r2SCAN+rVV10 run on Na2AgYI6 in R3 finished: nearest neighbours (Ag–I) = 2.77 Å, nearest neighbours (Y–I) = 2.97 Å, nearest neighbours (Na–I) = 3.07 Å
r2SCAN+rVV10 run on Na2RaP2 in I4/mmm, #139 finished: energy above hull = 18 meV/atom, cohesive energy = 2.93 eV/atom, density = 4.38 g/cm³, formation energy with spin-orbit coupling = -0.728 eV/atom
r2SCAN meta-GGA run on Ba2Sc2O5 in Pnma, #62 finished: electrons per atom (filled shells, Ba 5p) = 5.9, band centre from the valence band top (filled shells, Ba 5p) = -10.50 eV, electrons per atom (filled shells, Sc 3d) = 1.3, band centre from the valence band top (filled shells, Sc 3d) = -2.10 eV, electrons per atom (filled shells, O 2p) = 5.2, band centre from the valence band top (filled shells, O 2p) = -1.60 eV
r2SCAN meta-GGA run on Ag12AlSn3 in P4/mmm, #123 finished: colour CIELAB (L*) = 88, colour CIELAB (a*) = 7, colour CIELAB (b*) = 12, colour CIELAB (C*) = 14
r2SCAN + SOC run on C9H9Cl2NO in P-1, #2 finished: valence spin splitting = 0.00 meV, valence spin splitting coefficient α = 0.00 eV Å, conduction spin splitting = 0.00 meV, conduction spin splitting coefficient α = 0.00 eV Å
r2SCAN meta-GGA run on Ca4Ag3Si in R-3m, #166 finished: unscreened plasma energy of free electrons = 4.07 eV, least unscreened plasma energy over polarisations = 3.98 eV, lowest plasmon = 11.06 eV, plasmonic quality −ε1/ε2 at 633 nm = 1.1, sunlight absorbed by an opaque piece = 37 %, daylight through a 10 nm film = 50 %
r2SCAN meta-GGA run on copper monoxide in P42/mmc, #131 finished: hole mass (in the ab plane) = 1.7 m_e, hole mass (along c) = 1.2 m_e [expt.: CuO (monoclinic, C2/c): hole mass = 0.5 m_e (polycrystal, 4.2 K, polaron mass, photoexcited holes, 35 GHz, cyclotron resonance)]
r2SCAN + SOC run on RbCr3O8 in C2/m, #12 finished: magnetic anisotropy constant = 0.040 MJ/m³, magnetic anisotropy energy = 0.047 meV per magnetic atom
r2SCAN+rVV10 run on C14H11N3O2S in P-1, #2 finished: electron density of states mass = 6.5 m_e, effective density of conduction states at 300 K = 4.2e+20 per cm³, distance to the next conduction band = 0.03 eV, hole mass = 5.6 m_e, hole density of states mass = 4.4 m_e, effective density of valence states at 300 K = 2.3e+20 per cm³
r2SCAN+rVV10 run on K3MnU2Se6 in C2/m, #12 finished: sizes of spin moments (with spin-orbit coupling, Mn) = 4.51 μB, sizes of spin moments (with spin-orbit coupling, U) = 2.21 μB
r2SCAN meta-GGA run on Y11Rh4Ga9 in Cmmm, #65 finished: field gradient Vzz (Rh) = 17.2 ×10²¹ V/m², field gradient's asymmetry (Rh) = 0.46
HSE06 hybrid DFT run on Rb3CaPb2Cl9 in P-3m1, #164 finished: computed band gap = 4.2 eV
r2SCAN meta-GGA run on Sc3MgCo2 in P4/mmm finished: absorption of a small sphere in water (400 to 700 nm) = 16 μm²/μm³, absorption of a small sphere in water (700 to 1350 nm) = 6.7 μm²/μm³
r2SCAN meta-GGA run on GaAl2N3 in Cc finished: r2SCAN gap without the coupling = 3.86 eV [expt.: GaAl2N3 (alloy, P63mc): band gap = 4.87 eV (film, optical transmittance and reflectance)]
r2SCAN+rVV10 run on SbTeSe4 in P2/m finished: resistivity times mean free path along worst axis = 37.7 ×10⁻¹⁶ Ω m²
r2SCAN meta-GGA run on Ca2Pd4GeP3 in P-4m2 finished: mean Bader charge (Ca) = 1.44 e, mean Bader charge (Pd) = -0.40 e, mean Bader charge (Ge) = 0.21 e, mean Bader charge (P) = -0.50 e
r2SCAN meta-GGA run on Ge2B2O5 in P1 finished: volume = 12 Å³ per atom
r2SCAN meta-GGA run on Cs2Na2ThO4 in C2/m finished: mean Bader charge (Cs) = 0.78 e, mean Bader charge (Na) = 0.84 e, mean Bader charge (Th) = 2.62 e, mean Bader charge (O) = -1.46 e
r2SCAN meta-GGA run on La2Pt2GeAs in P-6m2, #187 finished: resistivity times mean free path along worst axis = 34.2 ×10⁻¹⁶ Ω m²
r2SCAN+rVV10 run on C10H14B2Cl4MnN2O4 in P-1, #2 finished: gap slope with pressure = 15.1 meV/GPa, computed gap slope with log volume = -0.28 eV, computed least direct gap slope with log volume = -0.28 eV, log moment slope with log volume = 0.02, hydrostatic bulk modulus = 18.5 GPa
r2SCAN meta-GGA run on BaAg4Ge2 in Cmmm, #65 finished: field gradient Vzz (Ba) = 2.68 ×10²¹ V/m², field gradient's asymmetry (Ba) = 0.17, quadrupole coupling size (Ba) = 15.3 MHz, highest NQR line (Ba) = 7.69 MHz, field gradient Vzz (Ge) = 9.05 ×10²¹ V/m², field gradient's asymmetry (Ge) = 0.03
r2SCAN meta-GGA run on Rb4YAc3O8 in R-3m, #166 finished: computed band gap = 3.4 eV
HSE06 hybrid DFT run on BaAc2BeS5 in I4/mcm, #140 finished: computed band gap = 3.1 eV
r2SCAN meta-GGA run on AgCuPu2O8 in P-1 finished: net moment = 0.0 μB per atom